Experimentally, FeB2 (P6/mmm) has a volume of 8.12 Å³/atom (diffraction).
Task: estimate the PBEsol result for FeB2 [Pnma].
Answer: cell volume per atom 7 Å³ per atom

Task: estimate the r2SCAN result for MoCoAs [Pnma].
Answer: cell volume per atom 13 Å³ per atom

Task: estimate the r2SCAN result for Ba₃RuO₆ [R-3].
Answer: cell volume per atom 18 Å³ per atom

Task: estimate the r2SCAN result for K₅AgI₄ [I4/mmm].
Answer: cell volume per atom 44 Å³ per atom

In the lab, Li2MnSiO4 (Pmn21) shows a volume of 10.52 Å³/atom (295 K, diffraction).
Task: estimate the r2SCAN+U result for Li2MnSiO4 [Pmn21].
Answer: cell volume per atom 10 Å³ per atom

Measurements on MnS (Fm-3m) find a volume of 17.82 Å³/atom (diffraction).
Q: What does r2SCAN give for alabandite (MnS)?
A: The cell volume per atom is 17 Å³ per atom.

Task: estimate the r2SCAN result for ZrTi2Bi [Cmcm].
Answer: cell volume per atom 21 Å³ per atom

Task: estimate the r2SCAN result for MnGa₂ [P4/mmm].
Answer: cell volume per atom 16 Å³ per atom

Task: estimate the r2SCAN result for Ta4GaC3 [P63/mmc].
Answer: cell volume per atom 13 Å³ per atom

Task: estimate the HSE06 result for Rb₂CoPd₂S₄ [Fmmm].
Answer: cell volume per atom 25 Å³ per atom

Q: What does r2SCAN give for CaPrNi₂O₆ [P2₁/m]?
A: The cell volume per atom is 11 Å³ per atom.

Q: What does r2SCAN give for Mn₂FeGa₃ [Cmce]?
A: The cell volume per atom is 14 Å³ per atom.

Task: estimate the r2SCAN result for Ti₃MoB₄ [Pm].
Answer: cell volume per atom 10 Å³ per atom

Experiment gives AgGaO2 (Pna21) a volume of 13.59 Å³/atom (293 K, diffraction).
Task: estimate the r2SCAN result for α-AgGaO₂ [R-3m].
Answer: cell volume per atom 12 Å³ per atom

Q: What does r2SCAN give for Hf3S4 [Cmmm]?
A: The cell volume per atom is 19 Å³ per atom.

Task: estimate the PBEsol result for La3Ni2Ge2 [Pbcm].
Answer: cell volume per atom 21 Å³ per atom

Q: What does HSE06 give for Li2CdSiS4 [Pmn21]?
A: The cell volume per atom is 21 Å³ per atom.

Task: estimate the r2SCAN result for CaPd₅As₂ [I4/mmm].
Answer: cell volume per atom 17 Å³ per atom

Task: estimate the r2SCAN result for AgZnAl [P3m1].
Answer: cell volume per atom 16 Å³ per atom

Task: estimate the r2SCAN result for Na₂ZrGe₂O₇ [P-1].
Answer: cell volume per atom 13 Å³ per atom

Task: estimate the r2SCAN result for MgTi₂O₄ [Fd-3m] (NSP calculation).
Answer: cell volume per atom 11 Å³ per atom

Task: estimate the r2SCAN result for V3CSb [Cmcm].
Answer: cell volume per atom 14 Å³ per atom

Task: estimate the HSE06 result for LiCaAs [Pnma].
Answer: cell volume per atom 20 Å³ per atom

Q: What does r2SCAN+rVV10 give for β-Ca₃N₂?
A: The cell volume per atom is 18 Å³ per atom.